First-principles data

According to PBE+D3, the (110) surface of MgZnO2 (P4/mmm) (4.2 Å film) has a calculated lowest direct band-gap energy E_dir of 2.819 eV. Measurements on MgZnO2 (alloy, P63mc) find a band gap of 4.5 eV (film).

At the HSE06@PBE level, the (110) surface of HfSiO4 (I41/amd) (4.7 Å film) shows a calculated lowest direct band-gap energy E_dir of 5.703 eV.

At the GGA-PBE level, a 4H-Ge(0001) slab (H-terminated 13.4 Å slab) (remark: doubtful: the gap is so narrow that the bands may be crossed or inverted) shows a calculated lowest direct band-gap energy E_dir of 0.141 eV.

At the GGA-PBE level, a LiS2Sc(11-20) slab (R-3m, #166) (slab thickness = 3.7 Å) shows a calculated lowest direct band-gap energy E_dir of 2.912 eV.

According to HSE06@PBE, Ge6S3Se5Sn2 (Pm, #6) has a calculated lowest direct band-gap energy E_dir of 1.364 eV.

According to HSE06@PBE, a sheet of rhombohedral Bi2Se3 (R-3m) (1 layer) has a calculated lowest direct band-gap energy E_dir of 1.764 eV. Experimentally, Bi2Se3 (tetradymite-type, 2 quintuple layers, R-3m) has an optical gap of 0.8 eV (few layers, film, 2 layers, optical absorption).

At the PBE0@PBE level, the (10-10) surface of lonsdaleite (C) (P63/mmc) (4.4 Å film, hydrogen-capped) shows a calculated lowest direct band-gap energy E_dir of 4.100 eV. In experiments on bulk C (diamond, Fd-3m), the smallest direct gap is 7.3 eV (298 K).

At the PBE+rVV10L level, SiGe (P3m1) shows a calculated lowest direct band-gap energy E_dir of 0.898 eV.